{"formula": "EuSiF6", "sg": "R-3", "xc": "r2SCAN+rVV10", "remark": "the magnetic order is undecided", "magnetic moment [μB per atom]": 0.9}
{"formula": "GdScB4", "sg": "P6/mmm", "xc": "r2SCAN", "shear elastic modulus [GPa]": 166, "elastic modulus [GPa]": 378}
{"formula": "chalcopyrite silver indium telluride", "observed": "volume = 33.02 Å³/atom (diffraction)", "xc": "PBE", "average volume per atom [A^3/atom]": 35}
{"formula": "Sm2O3 (samarium oxide)", "sg": "C2/m", "xc": "the Hubbard-I limit (on PBEsol, with multiplets scaled to measurement)", "f-ion valence in the Hubbard-I approximation": 3, "energy to transfer an electron from the valence band to the f shell (Hubbard-I) [eV]": 4.4}
{"formula": "SrGeV2O8", "sg": "C2/m", "xc": "HSE06", "calculated direct gap E_g^dir [eV]": 4.98}
{"formula": "Ba2SrCr2O8", "sg": "P1", "xc": "r2SCAN+U fit to orders, mean field", "T_C^MFA (total-energy mapping) [K]": 27}
{"formula": "BaBe(BF4)F3", "sg": "P2_1", "xc": "r2SCAN", "volumetric mass density [g/cm^3]": 3.72, "energy above the convex hull of competing phases [meV/atom]": 12, "cohesion energy [eV atom⁻¹]": 5.44}
{"formula": "ThAl4C4", "sg": "I4/m", "xc": "r2SCAN", "E_form [eV atom⁻¹]": -0.3}
{"formula": "CsRbMnF6", "sg": "F-43m", "xc": "r2SCAN+U", "remark": "the magnetic order is undecided", "largest local moment [μ_B]": 2.50, "μ_0M_s [T]": 0.21, "E(lowest non-FM order) − E(FM) [meV per magnetic atom]": 0.0}
{"formula": "TlLa2MnS5", "sg": "I4/mcm", "xc": "r2SCAN", "volumetric mass density [g/cm^3]": 5.21, "energy above the convex hull of competing phases [meV/atom]": 86, "cohesion energy [eV atom⁻¹]": 4.76, "DOS(E_F) [per eV per atom]": 0.49}
{"formula": "RbBiAl2O6", "sg": "C2/m", "xc": "r2SCAN+rVV10", "volumetric mass density [g/cm^3]": 4.73, "energy above the convex hull of competing phases [meV/atom]": 107, "cohesion energy [eV atom⁻¹]": 5.03}
{"formula": "Pb4Y3F17", "sg": "R-3", "xc": "r2SCAN+rVV10", "calculated bandgap energy [eV]": 5.6}